| formula | symmetry | system | method | remark | highest optical phonon frequency at Γ [cm^-1] | experiment |
|---|---|---|---|---|---|---|
| tetragonal scheelite BiVO4 | I41/a | - | r2SCAN | without LO-TO splitting | 825 | BiVO4 (C2/c): highest zone-centre phonon 820 cm⁻¹ (powder, symmetric V-O stretching, Raman-active modes only, Raman spectroscopy) |
| galena (lead sulfide) | - | - | PET-OMAD-S (machine-learned potential) | without LO-TO splitting | 71 | highest zone-centre phonon 65 cm⁻¹ (at 300 K) |
| La₂YO₃ | P3̄m1, no. 164 | -2.4% biaxial strain in the (0001) plane | PBEsol | without LO-TO splitting | 390 | - |
| NbCuAg | P6₃/mmc, no. 194 | - | HSE06 | without LO-TO splitting | 231 | - |
| NbNi2Si2 | I4/mmm | - | LDA | without LO-TO splitting | 560 | - |
| YRu | P6₃/mmc, no. 194 | - | MACE-MPA-0 (machine-learned potential) | without LO-TO splitting | 266 | - |
| ScZn₂SbO₆ | R3, no. 146 | +1.2% uniaxial strain along [0001] | PBEsol | without LO-TO splitting | 691 | - |
| orthorhombic platinum silicide | - | -1.5% biaxial strain in the (100) plane | HSE06 | without LO-TO splitting | 426 | - |
| MgHfCu₄ | F4̄3m, no. 216 | - | PET-MAD-S 1.6 (machine-learned potential) | without LO-TO splitting | 320 | - |
| B2 nickel monoaluminide | - | +1.5% shear strain between [110] and [001] | PBEsol | without LO-TO splitting | 314 | - |
| AgAuSn | I4mm, no. 107 | - | AM05 | without LO-TO splitting | 161 | - |
| YZr2Cu | P4mm | - | HSE06 | without LO-TO splitting | 198 | - |
| W2Mo2Ge3Si5 | P4mm | - | PBEsol | without LO-TO splitting | 411 | - |
| Sr₂SnSiGe | Pm, no. 6 | - | PBEsol | without LO-TO splitting | 339 | - |
| SrIr3Ga2 | P6/mmm | - | r2SCAN | without LO-TO splitting | 268 | - |
| ordered K₁.₅Na₀.₅N₂I | Cm, no. 8 | - | r2SCAN | without LO-TO splitting | 1939 | - |